When L12 Cu3Au (constrained to the PdCu3 lattice) is calculated with PBE (remark: without LO-TO splitting), the highest optical phonon frequency at Γ is 231 1/cm.

We ran PBEsol on CaCu5-type Ni5La and found that its mean atomic volume is 14 A^3/atom. Experiment gives it a volume of 14.42 Å³/atom (diffraction).

When quartz-type GeO2 is calculated with HSEsol, the theoretical smallest valence-to-conduction band gap at the same k-point is 5.101 eV. When it is measured, the band gap is 6.6 eV (hexagonal, quartz type).

When Pt4GeSi3 in R3m is calculated with LDA, the mean atomic volume is 15 A^3/atom.

When orthorhombic SiSe2 in Ibam, No. 72 (under biaxial strain of -1.5% in the (001) plane) is calculated with r2SCAN+rVV10, the average electron effective mass is 0.60 m_e.

We ran LDA on ordered Ge0.5Si0.5C in P-4m2, No. 115 and found that its mean atomic volume is 11 A^3/atom.

When InSc4Y3N8 in Pmmm, No. 47 is calculated with LDA (remark: doubtful: the gap is so narrow that the bands may be crossed or inverted), the theoretical electronic band gap is 0.1 eV.

We ran PBEsol on GaTi2Si in P63/mmc, No. 194 and found that its mean atomic volume is 17 A^3/atom.

When ZrSiTe in P4/nmm, No. 129 is calculated with PBE, the density ρ is 5.978 g/cm^3, the ⟨dNN⟩ is 2.792 Å, the unit-cell parameter a is 3.691 Å and the Te-site bond length averaged over the 5 nearest neighbours is 3.094 Å. When it is measured, the density is 6.309 g/cm³ (tetragonal, X-ray density from lattice parameters) and a = 3.7, c = 9.51 Å.

We ran WC on W2Mo in P-3m1 (+0.75% biaxial strain in the (0001) plane) and found that its average DOS within approximately ±0.2 eV of the Fermi level is 0.505 states/eV per atom and its average Fermi velocity is 7.780 10⁵ m/s.

We ran PBEsol on ordered Ta0.5Nb0.5Co3 in P4/mmm, No. 123 (-2% uniaxial deformation along [100]) and found that its lattice constant c is 7.218 Å, its density ρ is 11.38 g/cm^3, its ⟨dNN⟩ is 2.517 Å, its d_min(Ta–first shell) is 2.519 Å, its longest Ta–X distance (X = first-shell neighbor) is 2.553 Å and its average lateral strain is 0.677 %.

We ran PBE on Si5C3Ge2 in I-4m2, No. 119 (under an applied pressure of 4.5 GPa) and found that its change in cell volume is -3.179 %.

When SnGeSe4 in P-3m1 (+2% biaxial strain in the (0001) plane, other dimensions held) is calculated with LDA, the average DOS within approximately ±0.2 eV of the Fermi level is 0.170 states/eV per atom.

When CoIrMo2 in P3m1, No. 156 is calculated with PBEsol, the formation energy per atom is 0.1 eV atom⁻¹.

We ran revPBE on a 2D sheet of TiSTe (+0.75% in-plane uniaxial strain perpendicular to the shortest lattice vector) and found that its E_vac − EF is 5.0 eV.

When InTlNP in R3m, No. 160 is calculated with LDA, the DOS(EF) is 0.187 states/eV per atom.

We ran PBE on ordered Hf0.5Ti0.5O2 in C2/m, No. 12 (under biaxial strain of +3% in the (010) plane) and found that its perpendicular strain ε⊥ along the (010) normal is -2.611 %.

When a 2D sheet of PtSn2S4Se2 (biaxially strained in plane by +1.6%) is calculated with PET-MAD-S 1.6 (machine-learned potential) (remark: without LO-TO splitting), the highest optical phonon frequency at Γ is 310 1/cm.

We ran BLYP on MnSe in R-3m, No. 166 and found that its mean atomic volume is 21 A^3/atom. As measured, MnSe (P63mc) has a volume of 24.70 Å³/atom (diffraction).

We ran PBE+U on Ni6Sr4TeO16 in Fmm2, No. 42 and found that its mean atomic volume is 17 A^3/atom.

We ran PBEsol on CoBiS3 in P4mm, No. 99 (+2% uniaxial deformation along [001]) (remark: doubtful) and found that its E_strain is 0.645 meV/atom.

When CsCl-type MoTa (+1.8% [001]/[110] shear strain) is calculated with LDA (VWN), the average DOS within approximately ±0.2 eV of the Fermi level is 0.580 states/eV per atom and the average Fermi velocity is 8.147 10⁵ m/s.

We ran PET-OMat-S (machine-learned potential) on MgTa11Si8 in P4/m and found that its minimum optical phonon frequency ω_min at the Γ point (imaginary modes negative) is 91.37 1/cm.

We ran PBE+D3 on AlGa3P3As in Cm, No. 8 and found that its direction-averaged hole mass mh (harmonic mean) is 0.209 m_e.

When Al2TaNbSe8 in C2/m is calculated with revPBE, the average DOS within approximately ±0.4 eV of the Fermi level is 0.268 states/eV per atom.

We ran r²SCAN on Ga4Cl7 in R-3m, No. 166 (under an applied pressure of 6 GPa) and found that its mean atomic volume is 22 A^3/atom.

When alpha-MnTe in P63/mmc, No. 194 (under biaxial strain of +2.4% in the (0001) plane, other dimensions fixed) is calculated with PBE (remark: doubtful: the gap is so narrow that the bands may be crossed or inverted), the theoretical smallest valence-to-conduction band gap at the same k-point is 0.429 eV. Experiment gives unstrained MnTe (NiAs type, P63/mmc) a smallest direct gap of 1.3 eV (approximate).

When NiRu2Nb3C3 in Pmma, No. 51 is calculated with PBE, the magnetic moment is 0.0 μB per atom.

We ran PBEsol on NbVC2 in P-6, No. 174 and found that its average DOS within approximately ±0.4 eV of the Fermi level is 0.528 states/eV per atom.

We ran LDA on PtZn2 in Fm-3m and found that its mean atomic volume is 16 A^3/atom.

We ran PBEsol+D3(BJ) on B3Sb2As in Imm2, No. 44 (remark: doubtful: it includes the strain energy of another functional's geometry) and found that its formation energy per atom is 0.3 eV atom⁻¹.

When PbZrBa2O6 in Fm-3m, No. 225 (constrained to the Ba2ZrTiO6 lattice) is calculated with PW91, the theoretical electronic band gap is 3.0 eV.